formula, space group, system, method, result, lab value
C₂TaZr, P4/mmm, -, PBEsol, cell parameter a 3.218 Å; c 4.538 Å; crystal density 10.47 g cm⁻³; nearest-neighbor distance averaged over all atoms 2.269 Å, -
NbAs2, C2/m, -, r2SCAN, "cell parameter a 9.371 Å; b lattice parameter 3.414 Å; c 7.838 Å; crystal density 7.386 g cm⁻³; nearest-neighbor distance averaged over all atoms 2.609 Å; ∠(a, c) of the conventional cell 119.5 °", "a = 9.356, c = 7.797 Å (monoclinic C12/m1, powder XRD, on the paper's own axes), density = 7.41 g/cm³ (monoclinic)"
alpha-OPb, P4/nmm, -, rev-vdW-DF2, cell parameter a 4.033 Å; c 5.039 Å; crystal density 9.046 g cm⁻³; nearest-neighbor distance averaged over all atoms 2.341 Å; minimum first-shell coordination distance d_min of O 2.341 Å; largest O–ligand distance in the first coordination shell 2.341 Å, "a = 3.974, c = 5.022 Å (295 K, diffraction), density = 9.3 g/cm³ (litharge (tetragonal))"
rutile IrO₂, -, -, PBE, cell parameter a 4.540 Å; c 3.190 Å; crystal density 11.32 g cm⁻³; nearest-neighbor distance averaged over all atoms 1.981 Å, "a = 4.49, c = 3.14 Å (rutile), density = 11.7 g/cm³"
AsGaPTl, P3m1, "ε_[0001] = -2%, uniaxial", PBEsol, cell parameter a 4.115 Å; c 6.698 Å; crystal density 6.425 g cm⁻³; nearest-neighbor distance averaged over all atoms 2.472 Å; minimum first-shell coordination distance d_min of P 2.459 Å; largest P–ligand distance in the first coordination shell 2.565 Å, -
CGe₂Si₂Sn, Imm2, -, PBEsol, cell parameter a 3.611 Å; b lattice parameter 3.836 Å; c 16.45 Å; crystal density 4.840 g cm⁻³; nearest-neighbor distance averaged over all atoms 2.224 Å, -
TaNbCo4, P-6m2, +1.6% biaxial strain in the (0001) plane, PBE, cell parameter a 4.843 Å; c 7.638 Å; crystal density 10.91 g cm⁻³; nearest-neighbor distance averaged over all atoms 2.505 Å; minimum first-shell coordination distance d_min of Ta 2.750 Å; largest Ta–ligand distance in the first coordination shell 2.955 Å, -
GaHf₅Sn₃, P6₃/mcm, -, PBEsol, cell parameter a 8.538 Å; c 5.755 Å; crystal density 12.05 g cm⁻³; nearest-neighbor distance averaged over all atoms 2.818 Å; minimum first-shell coordination distance d_min of Sn 2.937 Å; largest Sn–ligand distance in the first coordination shell 3.617 Å, "a = 8.556, c = 5.786 Å (single crystal, single-crystal X-ray diffraction)"
AgIn2, I4/mmm, at 1.5 GPa, PBE, cell parameter a 3.253 Å; c 12.76 Å; crystal density 8.305 g cm⁻³; nearest-neighbor distance averaged over all atoms 3.032 Å; minimum first-shell coordination distance d_min of In 3.032 Å; largest In–ligand distance in the first coordination shell 3.344 Å, -
TaTiCN, R3m, -, PBEsol, cell parameter a 3.065 Å; c 15.05 Å; crystal density 10.37 g cm⁻³; nearest-neighbor distance averaged over all atoms 2.149 Å, -
CGe, Pm, -, r2SCAN, "cell parameter a 5.093 Å; b lattice parameter 2.802 Å; c 10.54 Å; crystal density 5.608 g cm⁻³; nearest-neighbor distance averaged over all atoms 1.798 Å; ∠(a, c) of the conventional cell 91.38 °", -
MnN₂O₆, Pa3̄, "ε_[111] = -1%, uniaxial", PBEsol, cell parameter a 7.632 Å; crystal density 2.674 g cm⁻³; nearest-neighbor distance averaged over all atoms 1.361 Å; minimum first-shell coordination distance d_min of N 1.259 Å; largest N–ligand distance in the first coordination shell 1.260 Å; mean transverse normal strain 0.262 %, unstrained MnN2O6 (orthorhombic): density = 2.2 g/cm³ (298 K); unstrained MnN2O6 (Pa-3): a = 7.527 Å (diffraction)